DFT results

rhombohedral GaNbO2 in R-3m, no. 166 by PBEsol => V/N 12.4 Å^3/atom
tetragonal ZnCo2W in P4/mmm, no. 123 by PBEsol (remark: without LO-TO splitting) => highest-frequency Γ mode without LO–TO splitting 275 cm⁻¹
tetragonal Sc4Sb2PSe in P4/mmm, no. 123 by HSE06 => DOS near E_F (about ±0.2 eV) 0.221 states/eV per atom
tetragonal Al4NiCoRu2 in P4/mmm, no. 123 by MACE-MPA-0 (machine-learned potential) (remark: without LO-TO splitting) => highest-frequency Γ mode without LO–TO splitting 362 cm⁻¹
orthorhombic W3MoTe8 in Imm2, no. 44, (010) in-plane biaxial strain of +2%, no out-of-plane cell relaxation by rev-vdW-DF2 => average electron effective mass 0.62 m₀
YCo2As2 in I4/mmm by PBEsol => V/N 15.3 Å^3/atom
orthorhombic MgSnSe2 in Pmc2_1, no. 26 by DD-r²SCANH => calculated VBM–CBM gap 2.89 eV
LiAg2TaSe4 in C2 by r2SCAN => formation energy per atom -0.54 eV atom⁻¹
cubic SnZn6SiNF in F-43m, no. 216 by HSE06 => V/N 15.7 Å^3/atom
MgSc3O in Cmmm by MACE-MPA-0 (machine-learned potential) => bulk modulus B 86 GPa
tetragonal BaSr4S5 in I4/mmm, no. 139 by TASK => harmonic mean of the directional hole effective masses 0.661 m₀
orthorhombic Ru6NbTi5 in Immm, no. 71 by r²SCAN+SOC => V/N 14.6 Å^3/atom
hexagonal zinc sulphide, strained +2.4% in shear between [1-100] and [11-20] by TASK => harmonic mean of the directional hole effective masses 0.584 m₀; vs measured: unstrained ZnS (P63mc): hole mass 1.4 m_e (along c, top)
rhombohedral RhKSe2 in R-3m, no. 166, +2% strain applied along the [0001] axis by PBEsol => V/N 22.6 Å^3/atom
orthorhombic CdMgSTe in Amm2, no. 38 by HSE06 (remark: doubtful: it includes the strain energy of another functional's geometry) => formation energy per atom -0.75 eV atom⁻¹
trigonal VTiZrN3 in P3m1, no. 156, biaxially strained by -1.5% in the (11-20) plane by PET-OMat-S (machine-learned potential) => strain energy per atom 6.305 meV per atom, ⟨σ_∥⟩ (tension positive) -6.784 GPa